Simulation summary

Task: estimate the revPBE result for nickelskutterudite (NiAs3) (Im-3).
Answer: density of states within about 0.4 eV of the Fermi level 0.489 states/eV per atom

Task: estimate the HSE06@PBE result for a 2D sheet of WMoS2Te2.
Answer: electron affinity 3.50 eV

Task: estimate the PBE result for tetragonal Ni3Ag3Sn2 (P-4m2, #115) (biaxial ε∥ = -2%, (110) plane).
Answer: density of states within about 0.2 eV of the Fermi level 0.534 states/eV per atom

Q: What does PBE give for rhombohedral ordered AlP0.5Sb0.5 (R3m, #160) (+2.4% [1-100]/[11-20] shear strain) (remark: doubtful: the gap is so narrow that the bands may be inverted)?
A: The hole mass (harmonic mean over directions) is 0.220 m_e.

Task: estimate the PBE+U result for tetragonal KLuCo2F8 (I422, #97).
Answer: largest spin moment on one atom 2.790 μB

Task: estimate the LAK result for cubic MnSe2 (manganese diselenide) (Pa-3, #205) (remark: doubtful).
Answer: volume 23.6 Å³/atom

Q: What does PBEsol give for a 2D sheet of MoVS3Te (isotropic in-plane strain of +1.2%) (remark: doubtful)?
A: The work function is 5.88 eV.

Task: estimate the PBE result for tetragonal Sr2PbTiO6 (P4mm, #99) (+1% strain applied along the [100] axis).
Answer: hole mass (harmonic mean over directions) 1.476 m_e

Task: estimate the rigid-ion Morse (force field) result for MgZnO2 (P3m1) (at 4 GPa).
Answer: volume 11.5 Å³/atom

Task: estimate the PBEsol result for orthorhombic Ca3Mn2O7 (Cmcm, #63) (biaxial ε∥ = -2.4%, (001) plane).
Answer: theoretical band gap 0.28 eV
Experimentally, unstrained Ca3Mn2O7 (Cmc21) has a band gap of 1.29 eV (polycrystal, 295 K, diffuse reflectance).

Task: estimate the PBEsol result for SnSi3O8 (P2/m) (-1.6% biaxial strain in the (001) plane).
Answer: lattice constant a 4.241 Å, lattice constant b 2.771 Å, lattice constant c 8.917 Å, density 5.244 g/cm³, mean distance to the nearest neighbour 1.809 Å and shortest distance from Si to its first shell of neighbours 1.783 Å

Task: estimate the PBE+D3 result for monoclinic Cu3Ag3Sn2 (Pm, #6) (remark: doubtful: it includes the strain energy of another functional's geometry).
Answer: formation energy 0.07 eV/atom